Computed values

- Ga2Al2NP3 in Cm: PBEsol calculated min. direct gap 0.391 eV
- C6H8N2O3 in C2/c: HLE17 calculated min. direct gap 3.595 eV
- chalcopyrite CuAlS2: rVV10 calculated min. direct gap 1.732 eV; vs lab value: band gap 3.5 eV (chalcopyrite, direct)
- Cd2Be3Te5 in I-4m2: r²SCANh calculated min. direct gap 2.704 eV
- LiNbFeSn in F-43m, (001) plane strained biaxially by +1%, remaining dimensions unchanged: HSE06 calculated min. direct gap 1.756 eV, total energy per atom referenced to zero strain 2.935 meV per atom, mean in-plane stress (negative in compression) 3.686 GPa
- BeCaO2 in I-42d, +1.5% biaxial strain in the (001) plane: DD-PBE0 calculated min. direct gap 7.459 eV, median of the optical transition energies 12.62 eV
- RuAl2 in Fddd, +3.6% uniaxial strain along [010]: sX-LDA calculated min. direct gap 1.387 eV
- Hg2SeTe in P3m1, on the lattice of Cd2SeTe: r²SCAN50 calculated min. direct gap 1.595 eV
- MgZn2O3 in P3m1, uniaxial strain ε = +2.4% along [11-20]: r²SCAN+D3(BJ) calculated min. direct gap 1.682 eV; vs lab value: MgZn2O3 (alloy, P63mc): band gap 3.99 eV (film, optical transmission)
- Ca5P8 in C2/m, biaxially strained by +1% in the (001) plane: HSE06 calculated min. direct gap 1.990 eV, harmonic average of the effective mass of holes over crystal directions 0.692 mₑ, total energy per atom referenced to zero strain 1.578 meV per atom, mean in-plane stress (negative in compression) 1.198 GPa
- C18H16Cl2N4O2Se2 in P-1: LDA calculated min. direct gap 1.973 eV
- BaPbO2 in P4/mmm, fixed BaCaO2 cell: HISS calculated min. direct gap 1.278 eV, VRH shear modulus G 47.93 GPa, Hill-averaged Young's modulus 127.6 GPa, c11 183.4 GPa, c12 121.4 GPa, c13 73.15 GPa
- MgZn3STe3 in Amm2: AM05 calculated min. direct gap 0.490 eV
- Cs3ClBr2 in P-3m1: evGW0@r²SCAN calculated min. direct gap 7.500 eV
- C4H6O2Se2 in P-1, fixed C4H6O2S2 cell: HSE06+D3 calculated min. direct gap 2.862 eV
- B4As3P in P-43m: HSE06 calculated min. direct gap 2.130 eV
- cyclohexasulfur (S): LDA calculated min. direct gap 1.744 eV
- CoRh3Sb4S4 in R3, on the lattice of CoRh3As4S4: HSE06 calculated min. direct gap 1.828 eV, harmonic average of the effective mass of holes over crystal directions 0.327 mₑ
- Sr2Ta2O7 in Cmc21, +1.5% uniaxial strain along [010]: HSE06 calculated min. direct gap 4.372 eV; vs lab value: unstrained Sr2Ta2O7 (Cmcm): band gap 4.6 eV (powder)
- C16Co2F24Se8 in P-1, fixed C16Co2F24S8 cell: HSE06 (remark: doubtful: the run may have ended in a false, metastable or unconverged electronic or spin state) calculated min. direct gap 1.011 eV, largest local magnetic moment (spin contribution) 0.020 μB
- Al2Te3 in I4_1md: DD-r²SCANH calculated min. direct gap 3.067 eV; vs lab value: Al2Te3 (hexagonal, P63mc): band gap 2.2 eV
- AgCdGaTe2Se in Cc, -1.5% biaxial strain in the (100) plane: PBEsol0 calculated min. direct gap 1.562 eV
- In2AlGa2P4As in Cm, uniaxial strain ε = +1.2% along [100]: HSE06 calculated min. direct gap 1.856 eV, total energy per atom referenced to zero strain 1.269 meV per atom, uniaxial stress σ (positive in tension) 1.493 GPa
- ordered Mg0.25Hg0.75S in R3m, biaxially strained by +2.4% in the (0001) plane: evGW0@r²SCAN calculated min. direct gap 0.704 eV
- C6H6N2O4S in Cc: PBEsol+D3(BJ) calculated min. direct gap 2.812 eV
- Ag4Zn2SnSiO8 in P1: TM calculated min. direct gap 0.186 eV
- CsKI2O6 in Pm, (001) plane strained biaxially by +1.5%, remaining dimensions unchanged: DD-RSH-CAM calculated min. direct gap 6.015 eV
- Cs2PbZn2S4 in C2/m: mBJ calculated min. direct gap 2.716 eV
- ZnSnCl6 in P312: WC calculated min. direct gap 1.213 eV
- Tl2TeCl4I2 in I4/m: HSE06 calculated min. direct gap 2.930 eV, harmonic average of the effective mass of holes over crystal directions 1.296 mₑ
- Sr3HfTiO7 in I4mm: r²SCAN calculated min. direct gap 2.582 eV
- C10H9BrN2O in P-1: CAM-B3LYP calculated min. direct gap 6.906 eV